Calculated properties

SrAu (space group Pm-3m, no. 221)
functional: DFT-r2SCAN
energy of formation: -0.77 eV per atom

LaGaWO6 (space group P312, no. 149)
functional: DFT-r2SCAN
energy of formation: -2.71 eV per atom

LiSiS (space group P-3m1, no. 164)
functional: DFT-HSE06
energy of formation: -0.88 eV per atom

cubic Sr2Si (space group Fm-3m, no. 225)
functional: DFT-HSE06
energy of formation: -0.39 eV per atom
observed: Sr2Si (Pnma): formation enthalpy -0.4115 eV/atom (powder, 298 K, Knudsen effusion mass spectrometry and weight loss)